First-principles data

cubic TlLi₃ (Fm-3m) by WC → DOS within ~0.2 eV of EF 0.381 states/eV per atom, Fermi velocity averaged over the Fermi surface 8.717 10⁵ m/s, modulus of rigidity (Hill average) 16.30 GPa, polycrystalline Young's modulus (Hill) 40.66 GPa, elastic stiffness coefficient c11 34.94 GPa, elastic stiffness coefficient c12 22.72 GPa
tetragonal Ga₂PdIr₂MnTi₂ (P-4m2) by PET-OMat-S (machine-learned potential) → modulus of rigidity (Hill average) 71.77 GPa, polycrystalline Young's modulus (Hill) 191.4 GPa, elastic stiffness coefficient c11 297.7 GPa, elastic stiffness coefficient c12 102.6 GPa, elastic stiffness coefficient c13 170.7 GPa, elastic stiffness coefficient c33 241.9 GPa
tetragonal titanium orthosilicate (I4₁/a) by r2SCAN (remark: doubtful) → conduction-band effective mass 3.52 mₑ
orthorhombic LiTlThSe₃ (Cmcm) by MACE-MPA-0 (machine-learned potential) → volume 29.0 Å^3/atom
wolframite-type magnesium wolframate (P2/c), -0.5% [010] uniaxial strain by SCAN (remark: doubtful) → orientationally averaged effective hole mass (harmonic average) 3.865 mₑ
rhombohedral Ni₃CaSiGe₃O₁₂ (R-3) by r2SCAN → highest spin moment of any atom 1.665 μ_B
triclinic C₁₂H₁₂Cl₄N₂Ni (P-1) by rVV10 → volume 11.2 Å^3/atom
triclinic Ga₄Na₄As₃P (P1) by HSE06 → theoretical band-gap energy 0.77 eV
C14H10 (P21) by HSE06+D3(BJ) (remark: without LO-TO splitting) → top zone-centre optical mode 3241 cm⁻¹; vs experiment: highest zone-centre phonon 3088 cm⁻¹ (295 K, Raman scattering)
tetragonal Zn₄CsAs₃ (P4/mmm) by HSE06 → theoretical band-gap energy 0.60 eV
orthorhombic Cd₄PbTe₅ (Imm2) by HSE06 → volume 37.6 Å^3/atom
monoclinic Ca₂GeSe₄ (P2₁/m) by PBEsol → volume 25.2 Å^3/atom
triclinic C₇H₁₁NO₅ (P-1), +2% [010] uniaxial strain by RS-DDH → theoretical band-gap energy 5.56 eV
tetragonal LiAgBa₂Te₂F₂ (P-4m2), applied [001]–[100] shear of +6.75% by r2SCAN → average distance from each atom to its closest neighbor 2.715 angstrom, minimum distance from Te to its nearest neighbors 2.767 angstrom, distance from Te to its farthest first-shell neighbor 2.924 angstrom
trigonal Al₂Sr₂Te₅ (P-3m1) by HSE06+D3(BJ) → theoretical minimum direct band gap 0.875 eV
SrLaPt2P2 (P-3m1), +1% biaxial strain in the (0001) plane by MS-PBEl → DOS within ~0.2 eV of EF 0.205 states/eV per atom, E(ε) − E(0) 3.424 meV per atom, average in-plane stress (σxx + σyy)/2 (tensile > 0) 2.597 GPa